First-principles data

When SrPbTi2O6 (No. 123) (-2% (001) biaxial strain) is calculated with r²SCAN, the mean atomic volume is 11.8 Å³/atom.
When In3Cu5O4 (Cm) is calculated with PBEsol, the mean atomic volume is 15.4 Å³/atom.
We ran PET-OMAD-S (machine-learned potential) on ScAlP2 (No. 166) and found that its mean atomic volume is 17.1 Å³/atom.
We ran LDA on Ti2CSn MAX phase and found that its mean atomic volume is 14.2 Å³/atom.
When NiPt (R-3m) (+2.4% uniaxial strain along [0001]) is calculated with MEAM (force field), the mean atomic volume is 13.3 Å³/atom.
We ran PBEsol on hcp Hf (P = 3 GPa) and found that its mean atomic volume is 21.0 Å³/atom. In experiments on Hf (P63/mmc) at ambient pressure, the volume is 22.35 Å³/atom (diffraction).
We ran LDA on 3C-SiC and found that its mean atomic volume is 10.2 Å³/atom. In the lab, it shows a volume of 10.35 Å³/atom (diffraction).
We ran PBEsol on YScIn2N4 (Cmmm) and found that its mean atomic volume is 12.6 Å³/atom.
When Au4Cu (No. 166) is calculated with PET-MAD-S 1.6 (machine-learned potential), the mean atomic volume is 16.7 Å³/atom.
We ran PBE on Sn2CGe (No. 160) and found that its mean atomic volume is 20.8 Å³/atom.
When WS3 (No. 129) is calculated with rev-vdW-DF2, the mean atomic volume is 29.2 Å³/atom.
When As4P3Cl3 (No. 7) is calculated with PBE+D3(BJ), the mean atomic volume is 23.8 Å³/atom.
When InF3 (No. 164) (P = 12 GPa) is calculated with LDA, the mean atomic volume is 11.4 Å³/atom. As measured, InF3 (R-3c) at ambient pressure has a volume of 15.19 Å³/atom (diffraction).
We ran PBEsol on HfZrO4 (No. 59) (+1% (001) biaxial strain) and found that its mean atomic volume is 11.1 Å³/atom.
We ran PBE on CePdBi (No. 216) and found that its mean atomic volume is 27.0 Å³/atom.
When 1T-HfS2 (P-3m1) is calculated with PBE+D3(BJ), the mean atomic volume is 21.6 Å³/atom.